Calculated properties

As measured, bulk AlCuSe2 (I-42d) has a band gap of 2.7 eV. According to r²SCAN+D3(BJ)-ATM, the (110) surface plane of chalcopyrite AlCuSe2 (I-42d, No. 122) (t_film = 10.0 Å) has a computed lowest direct band-gap energy E_dir of 1.726 eV.
According to PBEsol, the (001) surface plane of ullmannite-type PdSbS (P213, No. 198) (t_film = 12.5 Å) (remark: doubtful: it includes the strain energy of another functional's geometry) has a surface energy of 0.7 J/m2.
Experimentally, Na2SO4 (Fddd) has a formation enthalpy of -1387.8 kJ/mol (thenardite, 298 K). At the LDA level, thenardite (Na2SO4) (Fddd) shows an E_f of -2.1 eV atom⁻¹.
At the rSCAN level, HfSTe (P3m1, No. 156) shows a near-Fermi-level density of states (DOS, window half-width ≈ 0.2 eV) of 0.155 states/eV per atom and an avg. Fermi velocity vF of 3.566 10⁵ m/s.
At the PBE level, the (111) surface plane of ordered Mg0.75Cd0.25 (Pm-3m, No. 221) (t_film = 10.0 Å) shows a work function Φ of 3.9 eV.
At the HSE06@PBE level, S_Te (site 3 of 5) in Cd2BeMg2Te5 (Cm, No. 8) (1/15 substitution) shows a computed width of the largest electronic gap close to EF of 2.076 eV and a computed E_gap (HOMO-LUMO) of 2.076 eV.
According to MACE-MPA-0 (machine-learned potential), Si_Al (next to 10 Al and 3 Co) in Al5Co2 (P63/mmc, No. 194) (1/20 substitution) has a substitution energy E_sub of 0.3 eV.
According to PBEsol, CdSiAs2 (R3m, No. 160) has a lattice parameter along the a axis of 4.096 Å and a unit-cell parameter c of 20.30 Å.
According to PBEsol, Sn2AuCu2Ag (I4mm, No. 107) has a lattice parameter along the a axis of 4.114 Å, a unit-cell parameter c of 12.62 Å, a density of 10.41 g/cc, a mean nearest-neighbor separation of 2.670 Å and a minimum atomic pair distance r_min of 2.626 Å.
According to rev-vdW-DF2, a sheet of Sc2Sb2S3Te3 (Cm) (2 layers) (remark: doubtful) has an ionization potential of 5.2 eV.
At the PBE level, the (11-20) surface plane of FeMnTe2 (P-3m1, No. 164) (t_film = 4.1 Å) shows a work function Φ of 4.9 eV.
At the MACE-MPA-0 (machine-learned potential) level, Ge3Sn2SiN8 (Pm) shows a K0 of 160 GPa.
According to r2SCAN, the (110) surface plane of Ir2MgSi (Fm-3m, No. 225) (t_film = 4.2 Å) has a mean nearest-neighbor separation of 2.526 Å, a separation of the film's two opposite outermost atomic planes of 3.140 Å and a minimum atomic pair distance r_min of 2.447 Å.
According to PW91, the (110) surface plane of NiCo2Ir (Pmmm, No. 47) (t_film = 6.3 Å) (remark: not the ground state) has a near-Fermi-level density of states (DOS, window half-width ≈ 0.2 eV) of 1.417 states/eV per atom, a spin polarization near the Fermi level of -35.55 % and a largest single-site spin moment (m_max) of 1.833 Bohr magnetons.
At the PBEsol level, β-tin Si (I41/amd, No. 141) shows a bulk resistivity × MFP, c direction of 6.073 10⁻¹⁶ Ω m².
According to PBEsol, the (10-10) surface plane of Ti2ZrN3 (P-3m1, No. 164) (t_film = 10.6 Å) has a work function Φ of 4.0 eV.
According to PBEsol, Ca3MgSe4 (Pm-3m) has a K0 of 54 GPa.
According to optB88-vdW, famatinite (Cu3SbS4) has a near-Fermi-level density of states (DOS, window half-width ≈ 0.4 eV) of 0.304 states/eV per atom.
At the revPBE+D3(BJ) level, the (010) surface plane of ZnHg2Te3 (Imm2, No. 44) (t_film = 13.7 Å) (remark: doubtful: it includes the strain energy of another functional's geometry) shows a surface energy of 0.3 J/m2.
At the PBE level, the (100) surface plane of BiIn (P4/nmm, No. 129) (t_film = 9.9 Å) shows a work function Φ of 3.9 eV.
Measurements on Mo0.5W0.5Se2 (monolayer, P63/mmc) find an optical gap of 1.57 eV (monolayer, 300 K, photoluminescence). According to HSE03, neutral H_i in ordered Mo0.5W0.5Se2 (P-6m2, No. 187) (24-atom supercell) has a computed width of the largest electronic gap close to EF of 0.639 eV and a computed E_gap (HOMO-LUMO) of 0.000 eV.
At the HSE06@PBE level, ordered Al0.5Ga0.5As (P3m1, No. 156) shows a computed VBM–CBM gap of 1.4 eV.
At the PBE level, Al_Si (site 4 of 4) in MoTiHf2Si4 (Pm, No. 6) (1/16 substitution) shows a substitution energy E_sub of 0.5 eV.
Experiment gives bulk AlN (zincblende, F-43m) a band gap of 5.4 eV (0 K). At the HSE06@PBE level, the (110) surface plane of cubic AlN (F-43m, No. 216) (t_film = 4.7 Å) shows a computed VBM–CBM gap of 2.9 eV.